First-principles data

When YAl2N3 (Cmc21, No. 36) is calculated with SevenNet-0+D3(BJ) (machine-learned potential), the cell volume per atom is 12.3 Å3/atom.
When unstrained WB (I41/amd) is measured, the volume is 10.27 Å³/atom (diffraction). When alpha-WB (I41/amd) (-2% uniaxial strain along [110]) is calculated with PBEsol, the cell volume per atom is 10.2 Å3/atom.